Computed values

Q: What does rev-vdW-DF2 give for PdS$_{2}$O$_{5}$ [C2/c, #15]?
A: The a-axis length is 11.59 Å, the b is 6.278 Å, the lattice parameter c is 6.382 Å, the mass density is 3.584 g/cm3, the mean distance to the closest neighbouring atom is 1.604 Å and the interaxial angle β in the conventional cell is 90.24 °.

Q: What does r²SCAN+D3(BJ) give for NbSn$_{2}$Se$_{6}$ [C2/m, #12] (under 1.5 GPa)?
A: The a-axis length is 13.56 Å, the b is 3.675 Å, the lattice parameter c is 8.967 Å, the mass density is 6.113 g/cm3, the mean distance to the closest neighbouring atom is 2.630 Å and the shortest Nb nearest-neighbour distance is 2.588 Å.

Q: What does r2SCAN meta-GGA give for Hf3GeN [Cmcm] (-1.6% biaxial strain in the (100) plane)?
A: The a-axis length is 3.475 Å, the b is 10.85 Å, the lattice parameter c is 8.354 Å, the mass density is 13.12 g/cm3, the mean distance to the closest neighbouring atom is 2.326 Å and the shortest N nearest-neighbour distance is 2.182 Å.

Task: estimate the r2SCAN meta-GGA result for Ti$_{6}$Al$_{2}$O [P$\bar{3}$m1, #164] (under 9 GPa).
Answer: a-axis length 5.672 Å, lattice parameter c 4.588 Å, mass density 4.640 g/cm3, mean distance to the closest neighbouring atom 2.224 Å, shortest Ti nearest-neighbour distance 2.067 Å and longest center-to-vertex distance in the Ti coordination polyhedron 2.067 Å

Q: What does r2SCAN meta-GGA give for CaMn2O5 [Pmmn]?
A: The a-axis length is 3.737 Å, the b is 11.63 Å, the lattice parameter c is 3.798 Å, the mass density is 4.628 g/cm3, the mean distance to the closest neighbouring atom is 1.899 Å and the shortest O nearest-neighbour distance is 1.769 Å.

Task: estimate the r²SCAN+D3(BJ) result for NbPtS$_{2}$Se$_{2}$ [Pm, #6] (under 3 GPa).
Answer: a-axis length 5.621 Å, b 3.485 Å, lattice parameter c 5.878 Å, mass density 7.357 g/cm3, mean distance to the closest neighbouring atom 2.449 Å and shortest Pt nearest-neighbour distance 2.393 Å

Task: estimate the HSE06+D3 result for CH$_{6}$BF$_{4}$N$_{3}$ [R3m, #160] (under 2 GPa) (remark: doubtful: the pseudopotential, basis or grid may have caused an error).
Answer: a-axis length 7.285 Å, lattice parameter c 7.987 Å, mass density 1.993 g/cm3 and volume change -8.878 %
Experimentally, CH6BF4N3 (R3m) at ambient pressure has a = 7.452, c = 9.105 Å (diffraction).

Task: estimate the DFT (PBEsol) result for Pt$_{3}$S$_{3}$TeSe$_{2}$ [Cm, #8] ((001)-plane biaxial strain: +1.6%).
Answer: a-axis length 12.07 Å, b 3.762 Å, lattice parameter c 8.354 Å, mass density 8.574 g/cm3, mean distance to the closest neighbouring atom 2.437 Å and shortest S nearest-neighbour distance 2.347 Å

Task: estimate the HSE06 hybrid DFT result for YBO2Se [Cmc21].
Answer: a-axis length 5.623 Å, b 16.57 Å, lattice parameter c 4.172 Å, mass density 3.602 g/cm3, mean distance to the closest neighbouring atom 1.824 Å and shortest O nearest-neighbour distance 1.320 Å
Measurements on YBO2Se (Cmc21) find a = 5.662, b = 16.586 Å (on the paper's own axes).

Q: What does r2SCAN meta-GGA give for RhNiZnGa [F$\bar{4}$3m, #216]?
A: The a-axis length is 5.869 Å, the mass density is 9.747 g/cm3, the mean distance to the closest neighbouring atom is 2.541 Å, the shortest Zn nearest-neighbour distance is 2.541 Å and the longest center-to-vertex distance in the Zn coordination polyhedron is 2.541 Å.

Q: What does r2SCAN meta-GGA give for Ni$_{2}$PdSn$_{2}$ [P3m1, #156] ((0001)-plane biaxial strain: +0.5%)?
A: The a-axis length is 4.249 Å, the lattice parameter c is 5.252 Å, the mass density is 9.326 g/cm3, the mean distance to the closest neighbouring atom is 2.548 Å, the shortest Sn nearest-neighbour distance is 2.457 Å and the longest center-to-vertex distance in the Sn coordination polyhedron is 2.879 Å.

Task: estimate the rev-vdW-DF2 result for HfZrVS$_{6}$ [P3m1, #156].
Answer: a-axis length 3.526 Å, lattice parameter c 17.12 Å, mass density 4.621 g/cm3 and mean distance to the closest neighbouring atom 2.496 Å

Task: estimate the HSE06 hybrid DFT result for Cs$_{4}$Au$_{2}$AsP [Amm2, #38] (under uniaxial strain of -2.4% in the [100] direction).
Answer: a-axis length 6.667 Å, b 11.07 Å, lattice parameter c 7.869 Å, mass density 5.896 g/cm3, mean distance to the closest neighbouring atom 3.060 Å and shortest As nearest-neighbour distance 2.512 Å

Task: estimate the r2SCAN meta-GGA result for Ag$_{2}$HfSe$_{3}$ [C2/m, #12] (under 2 GPa).
Answer: a-axis length 19.82 Å, b 3.886 Å, lattice parameter c 7.080 Å, mass density 7.694 g/cm3, mean distance to the closest neighbouring atom 2.578 Å and shortest Hf nearest-neighbour distance 2.534 Å

Q: What does HSE06+D3 give for cinnabar (mercury sulfide) (under 0.5 GPa)?
A: The a-axis length is 4.225 Å, the lattice parameter c is 9.554 Å, the mass density is 7.847 g/cm3, the mean distance to the closest neighbouring atom is 2.371 Å, the shortest S nearest-neighbour distance is 2.371 Å and the longest center-to-vertex distance in the S coordination polyhedron is 2.371 Å.
Experiment gives HgS (cinnabar, P3121) at ambient pressure a = 4.149, c = 9.495 Å (298 K, X-ray diffraction) and a density of 8.12 g/cm³ (293 K).

Q: What does HSE06 hybrid DFT give for CoPSe [P21/c] (at 6 GPa)?
A: The a-axis length is 5.674 Å, the b is 5.482 Å, the lattice parameter c is 5.630 Å, the mass density is 6.626 g/cm3, the mean distance to the closest neighbouring atom is 2.223 Å and the shortest P nearest-neighbour distance is 2.191 Å.
Experiment gives CoPSe (pyrite type, high-pressure modification, Pa-3) a density of 6.29 g/cm³ (298 K, X-ray density).

Q: What does r2SCAN meta-GGA give for Mg$_{2}$Cu$_{4}$SiGeS$_{6}$Se$_{2}$ [Cm, #8] (under 15 GPa)?
A: The a-axis length is 9.339 Å, the b is 7.703 Å, the lattice parameter c is 7.440 Å, the mass density is 4.678 g/cm3, the mean distance to the closest neighbouring atom is 2.171 Å and the shortest Mg nearest-neighbour distance is 2.313 Å.

Task: estimate the DFT (PBEsol) result for MnF$_{3}$ (manganese(III) fluoride) [C2/c, #15] (parallel spin configuration).
Answer: a-axis length 9.340 Å, b 5.392 Å, lattice parameter c 5.402 Å, mass density 3.347 g/cm3 and mean distance to the closest neighbouring atom 1.910 Å
In the lab, MnF3 (monoclinic, VF3 type, C2/c) shows a density of 3.701 g/cm³ (powder, 291 K, X-ray diffraction).

Task: estimate the r2SCAN meta-GGA result for Ga5AlN2As4 [Cm] (-1.5% uniaxial strain along [001]).
Answer: a-axis length 16.09 Å, b 3.744 Å, lattice parameter c 7.464 Å, mass density 5.335 g/cm3, mean distance to the closest neighbouring atom 2.158 Å and shortest As nearest-neighbour distance 2.362 Å

Q: What does r2SCAN meta-GGA give for Cu$_{7}$Cd [Fm$\bar{3}$m, #225] (under 10 GPa)?
A: The a-axis length is 7.237 Å, the mass density is 9.765 g/cm3, the mean distance to the closest neighbouring atom is 2.559 Å, the shortest Cu nearest-neighbour distance is 2.559 Å, the longest center-to-vertex distance in the Cu coordination polyhedron is 2.559 Å and the volume change is -5.832 %.

Task: estimate the HSE06+D3 result for PSF$_{3}$ (thiophosphoryl fluoride) [Pmn2$_{1}$, #31] (under 6 GPa).
Answer: a-axis length 5.905 Å, b 5.541 Å, lattice parameter c 4.392 Å, mass density 2.773 g/cm3, mean distance to the closest neighbouring atom 1.594 Å and shortest S nearest-neighbour distance 1.848 Å

Task: estimate the r2SCAN meta-GGA result for Hf$_{2}$V$_{3}$Cu [R$\bar{3}$m, #166].
Answer: a-axis length 5.017 Å, lattice parameter c 13.02 Å, mass density 10.06 g/cm3 and mean distance to the closest neighbouring atom 2.670 Å

Task: estimate the r2SCAN meta-GGA result for MoPt [Pmma, #51].
Answer: a-axis length 4.481 Å, b 2.732 Å, lattice parameter c 4.956 Å, mass density 15.93 g/cm3 and mean distance to the closest neighbouring atom 2.732 Å
Measurements on it find a = 4.475, b = 2.729, c = 4.914 Å (on the paper's own axes). Measurements on MoPt (phase not stated) find a density of 15.7 g/cm³ (approximate).

Task: estimate the HSE06+D3 result for C$_{26}$H$_{8}$F$_{4}$N$_{4}$S$_{2}$ [P2$_{1}$/c, #14] (under 1 GPa).
Answer: a-axis length 7.770 Å, b 6.866 Å, lattice parameter c 18.53 Å, mass density 1.757 g/cm3, mean distance to the closest neighbouring atom 1.237 Å and shortest N nearest-neighbour distance 1.155 Å
Experimentally, C26H8F4N4S2 (P21/c) has a = 7.961, b = 7.08, c = 19.113 Å (single crystal, 294 K, single-crystal X-ray diffraction, on the paper's own axes).

Q: What does r2SCAN meta-GGA give for TaNbRh6 [P4/mmm] (-4.5% biaxial strain in the (001) plane)?
A: The a-axis length is 5.224 Å, the lattice parameter c is 4.033 Å, the mass density is 13.45 g/cm3, the mean distance to the closest neighbouring atom is 2.612 Å, the shortest Rh nearest-neighbour distance is 2.612 Å and the longest center-to-vertex distance in the Rh coordination polyhedron is 2.735 Å.

Q: What does r2SCAN meta-GGA give for cementite-type Cr$_{3}$C?
A: The a-axis length is 5.185 Å, the b is 6.580 Å, the lattice parameter c is 4.481 Å, the mass density is 7.299 g/cm3 and the mean distance to the closest neighbouring atom is 2.026 Å.
Measurements on it find a = 5.12, b = 6.8, c = 4.58 Å (on the paper's own axes).

Q: What does r2SCAN meta-GGA give for ordered GaAs$_{0.375}$Sb$_{0.625}$ [P3m1, #156]?
A: The a-axis length is 4.206 Å, the lattice parameter c is 27.73 Å, the mass density is 5.436 g/cm3, the mean distance to the closest neighbouring atom is 2.549 Å, the shortest Sb nearest-neighbour distance is 2.608 Å and the longest center-to-vertex distance in the Sb coordination polyhedron is 2.672 Å.

Task: estimate the DFT (PBEsol) result for Cr$_{3}$Au$_{5}$ [Cmmm, #65] ((001)-plane biaxial strain: +1.5%) (remark: not the ground state).
Answer: a-axis length 7.328 Å, b 8.571 Å, lattice parameter c 4.204 Å, mass density 14.35 g/cm3, mean distance to the closest neighbouring atom 2.749 Å and shortest Cr nearest-neighbour distance 2.670 Å

Task: estimate the r2SCAN meta-GGA result for IrRhGe$_{4}$ [P4/mmm, #123].
Answer: a-axis length 4.163 Å, lattice parameter c 5.932 Å, mass density 9.460 g/cm3 and mean distance to the closest neighbouring atom 2.553 Å

Q: What does HSE06 hybrid DFT give for In$_{6}$TaVO$_{8}$ [Pmm2, #25]?
A: The a-axis length is 5.926 Å, the b is 7.879 Å, the lattice parameter c is 6.819 Å, the mass density is 5.471 g/cm3, the mean distance to the closest neighbouring atom is 2.008 Å and the shortest Ta nearest-neighbour distance is 1.841 Å.

Task: estimate the HSE06+D3 result for beta-As2Te3 [R-3m] (+1.6% uniaxial strain along [0001]).
Answer: a-axis length 4.013 Å, lattice parameter c 29.82 Å, mass density 6.380 g/cm3, mean distance to the closest neighbouring atom 2.833 Å, shortest Te nearest-neighbour distance 2.802 Å and longest center-to-vertex distance in the Te coordination polyhedron 2.958 Å
As measured, unstrained As2Te3 (R-3m) has a = 4.047, c = 29.492 Å (300 K, powder diffraction). As measured, unstrained As2Te3 (monoclinic, C2/m) has a density of 6.25 g/cm³.

Task: estimate the HSE06 hybrid DFT result for Tl$_{2}$PbBr$_{4}$ [C2/m, #12].
Answer: a-axis length 14.97 Å, b 4.400 Å, lattice parameter c 9.424 Å, mass density 5.809 g/cm3, mean distance to the closest neighbouring atom 3.116 Å and interaxial angle β in the conventional cell 120.5 °